Calculations on Hg1 Mg3 Mn2 S6 (space group P3m1) with HSE06 (remark: not the ground state) yield a theoretical band gap of 2.05 eV.
With HSE06, we obtain for Be1 S2 Se2 Zn3 (space group Cmm2) (+1% biaxial strain parallel to (001), zero out-of-plane strain) a theoretical band gap of 3.20 eV.
With SCAN+rVV10, we obtain for Cd3 Mg1 S2 Se2 (space group Pm) a cell volume per atom of 26.0 A^3/atom.
Calculations on half-Heusler TiIrSb (space group F-43m) with HSE06 yield a theoretical band gap of 1.75 eV. When it is measured, the optical gap is 2.4 eV (diffuse reflectance).
With r2SCAN, we obtain for CSi5 (space group Imm2) a D(E) averaged from about 0.2 eV below to about 0.2 eV above E_F of 0.043 states/eV per atom, an arithmetic mean of the Voigt and Reuss shear moduli of 88.54 GPa, an aggregate Young's modulus Y (VRH) of 212.9 GPa, a polycrystalline Poisson's ratio ν (Hill average) of 0.202, a calculated Vickers hardness (empirical relation) of 13.37 GPa and a longitudinal wave velocity of the polycrystalline aggregate of 9.579 km s⁻¹.
With PBEsol, we obtain for Mg1 Se1 Te2 Zn2 (space group I-4m2) a maximum zone-centre phonon frequency ω_max of the modelled cell of 297.9 1/cm.
Calculations on Co1 Fe1 Pt2 (space group I-4m2) with AM05 (remark: not the ground state) yield a D(E) averaged from about 0.2 eV below to about 0.2 eV above E_F of 1.448 states/eV per atom, a mean Fermi speed of 2.106 10⁵ m/s, a spin polarisation of the electronic states near the Fermi level of 14.33 % and a maximum spin magnetic moment on a single atom of 2.853 μB.
With LDA, we obtain for nickel monosilicide (space group P63/mmc) a theoretical band gap of 0.00 eV. Measurements on NiSi (Pnma) find a band gap of 0 eV (a metal, no gap).
Calculations on Rb4 Se1 Te1 (space group P4/mmm) with SevenNet-0 (machine-learned potential) yield a C44 of 4.26 GPa, a polycrystalline Poisson's ratio ν (Hill average) of 0.323, a longitudinal wave velocity of the polycrystalline aggregate of 2.464 km s⁻¹, a polycrystalline shear wave velocity of 1.261 km s⁻¹ and a Debye characteristic temperature from elastic data of 115.1 K.
Calculations on Se1 Te2 (space group P63mc) (uniaxial strain ε = +3% along [1-100]) with rVV10 yield an E_strained − E_unstrained of 3.680 meV/atom and a uniaxial stress (tension positive) of 1.238 GPa.
Calculations on Cs1 Rb1 Se1 Zn1 (space group F-43m) with r2SCAN yield a ⟨ε_∞⟩ of 5.757, a mean long-wavelength refractive index of 2.399 and a birefringence (n_e − n_o) of 0.000.
Calculations on hexagonal tantalum disilicide with LDA (VWN) yield a D(E) averaged from about 0.2 eV below to about 0.2 eV above E_F of 0.357 states/eV per atom.